Computed values

MACE-MPA-0 (machine-learned potential) run on Ti3V3Al2C4 (P3m1) finished: enthalpy of formation = -0.68 eV per atom
PBEsol run on TiGe2TaO6 (P4/mmm), same cell size and shape as AlGe2TaO6 finished: nearest-neighbor distance averaged over all atoms = 2.022 angstrom, average of the 6 shortest interatomic distances from the Ti site = 1.912 angstrom
PBE run on Cu2InAlO4 (C2/m) (remark: without LO-TO splitting) finished: highest Γ-point phonon frequency = 680 cm⁻¹
LAK run on B1 GdN, -4.5% (001) biaxial strain finished: net spin moment = 3.50 μ_B/atom [observed: unstrained GdN (Fm-3m): saturation moment per atom 3.3 μB (0 K)]
LDA run on Fe6PtNi (P4/mmm) (remark: doubtful: it includes the strain energy of another functional's geometry) finished: enthalpy of formation = 0.05 eV per atom
WC run on Cs2HgF4 (I4/mmm), +3% (001) biaxial strain finished: computed minimum direct energy gap = 3.417 eV
rigid-ion Morse (force field) run on cubic BaTiO3 (Pm-3m), +1% axial strain along [110] at fixed cross-section finished: elastic strain energy = 1.208 meV/atom, uniaxial stress (tension positive) = 2.986 GPa
PBEsol run on wurtzite AlN (P63mc), -1.5% biaxial strain in the (0001) plane (remark: without LO-TO splitting) finished: highest Γ-point phonon frequency = 727 cm⁻¹ [observed: AlN (F-43m): highest zone-centre phonon 646 cm⁻¹ (film, infrared spectroscopic ellipsometry)]
GW (G0W0 from LDA) run on YSeH (P-6m2), +0.5% (0001) biaxial strain finished: computed minimum direct energy gap = 2.865 eV
PBE run on ScAlO3 (R32) (remark: doubtful) finished: harmonic mean of the directional hole effective masses = 1.786 m₀
r2SCAN run on CrNbN2 (Fd-3m) (remark: doubtful: it includes the strain energy of another functional's geometry) finished: relative energy E_rel (reference: P4/mmm ordering) = 5.632 meV/atom
PET-OMAD-S (machine-learned potential) run on TaVO5 (Cm), uniaxial [100] strain of +4.5% finished: mean atomic volume = 13.0 Å^3/atom [observed: unstrained TaVO5 (Pnma): volume 16.19 Å³/atom (diffraction)]
HSE06@PBE run on Ta2O5 (Cm), +1.5% shear strain between [001] and [010] finished: computed minimum direct energy gap = 5.135 eV [observed: unstrained Ta2O5 (Amm2): band gap 4.0 eV (powder, diffuse reflectance)]
PBE run on CsCuCl3 (P63/mmc) finished: N(E) within ~0.2 eV of E_F = 1.066 states/eV per atom
PBEsol run on orthorhombic NaO4Cl (Cmcm) finished: enthalpy of formation = -0.69 eV per atom [observed: formation enthalpy -383.3 kJ/mol, or -0.6621 eV/atom (298 K)]
PBE run on Mn23B3C3 (R3m) finished: enthalpy of formation = -0.15 eV per atom